Calculated properties

r2SCAN meta-GGA gives LaLuO$_{6}$Sc$_{2}$ (P-3m1) a mean electron mass of 0.94 m_e.

r2SCAN+SOC gives B2 AlRu (Pm-3m) (on the lattice of TiRu) a bulk modulus of 150 GPa. In experiments on unstrained AlRu (Pm-3m), the bulk modulus is 208 GPa.

r2SCAN meta-GGA gives Zn8S5Se3 (P3m1) (-2% uniaxial strain along [1-100]) a mean electron mass of 0.17 m_e.

DFT (PBE) predicts that B$_{5}$C$_{2}$NiY$_{3}$ (Cmcm) has a computed gap between filled and empty bands at the mesh's k-points, which can be wider than the band gap (0 if under 0.1 eV) of 0.00 eV.

DFT (PBEsol) predicts that chromite (Cr$_{2}$FeO$_{4}$) (ε_[110] = -2%, uniaxial) (remark: doubtful) has a density of states within about 0.4 eV of the Fermi level of 0.453 states/eV per atom and a spin polarisation near the Fermi level of 84.36 %.

HSE06@PBE predicts that a two-dimensional structure of GeBiSbTe4 (in-plane uniaxial ε = +4%, ⊥ shortest lattice translation) has an ionization energy of 5.23 eV.

r2SCAN+SOC predicts that BaHf$_{2}$O$_{6}$Pb (P4/mmm) (ε$_{biax}$ = -0.8% in the (001) plane) has a hole mass (harmonic mean over directions) of 0.555 m_e, an energy relative to the unstrained cell of 2.258 meV/atom and a mean in-plane stress, positive in tension of -3.207 GPa.

r2SCAN meta-GGA gives C$_{6}$MoSi$_{2}$Ti$_{3}$ (C2) a lattice constant a of 10.24 Å, a lattice constant b of 4.576 Å, a lattice constant c of 6.549 Å, a density of 4.190 g/cm³, a mean distance to the nearest neighbour of 1.943 Å and a β of the conventional cell of 108.3 °.

DFT-LDA gives Ge$_{2}$O$_{6}$TiZr (I4mm) a hole mass (harmonic mean over directions) of 0.603 m_e.

DFT (PBEsol) predicts that AlAs$_{3}$Ga$_{2}$ (I-4m2) has a volume of 22.8 Å³/atom.

SevenNet-0 (machine-learned potential) gives Al4PAs3 (Cm) an energy of formation of -0.53 eV/atom.

PBEsol+SOC gives breithauptite (NiSb) (P63/mmc) a density of states within about 0.2 eV of the Fermi level of 0.508 states/eV per atom and a mean Fermi velocity of 5.945 10⁵ m/s.

DFT-LDA predicts that a 2D sheet of Se$_{4}$SnTi has a density of states within about 0.2 eV of the Fermi level of 0.209 states/eV per atom.

r2SCAN meta-GGA gives Al$_{2}$AsGaSb$_{2}$ (Imm2) a hole mass (harmonic mean over directions) of 0.163 m_e.

GFN1-xTB (tight binding) predicts that rock-salt GaN (Fm-3m) (-3% biaxial strain in the (001) plane) has a volume of 10.6 Å³/atom. In the lab, unstrained GaN (P63mc) shows a volume of 11.52 Å³/atom (diffraction).

DFT-LDA gives BiLaO$_{6}$Sc$_{2}$ (P3m1) (pressure: 7.5 GPa) a computed band gap of 1.96 eV.

DFT (PBEsol) gives Hf2ZrTiO8 (I-42m) an energy of formation of -3.49 eV/atom.

PBE+D3(BJ) predicts that O$_{2}$SnZn (P4mm) (remark: doubtful) has a hole mass (harmonic mean over directions) of 1.184 m_e.

DFT (PBEsol) predicts that Be2Cd2Se3Te (P3m1) (remark: doubtful) has a mean electronic relative permittivity of 7.226 and a long-wavelength refractive index (mean over directions) of 2.688.

PET-OMat-S (machine-learned potential) gives O$_{6}$TeW (P4/mmm) a bulk modulus of 182 GPa.

DFT (PBEsol) gives a 2D sheet of Al$_{2}$SSe (biaxially strained in plane by -1.5%) a mean distance to the nearest neighbour of 2.367 Å, a height between the outermost atoms of 4.898 Å, a shortest distance from S to its first shell of neighbours of 2.323 Å and a longest distance from S to its first shell of neighbours of 2.323 Å.

rVV10 predicts that AlB$_{2}$Ga$_{2}$N$_{5}$ (Imm2) ((001)-plane biaxial strain: -3.6%, cell clamped out of plane) (remark: without LO-TO splitting) has a top optical phonon of 1046 cm-1.

HSE06@PBE predicts that AlGaO$_{3}$ (R32) has a computed band gap of 5.46 eV. In experiments on AlGaO3 (alloy, R-3c), the band gap is 6.45 eV (film, XPS energy-loss onset).

MACE-MPA-0 (machine-learned potential) predicts that N$_{6}$VZr$_{5}$ (C2/m) has a bulk modulus of 234 GPa.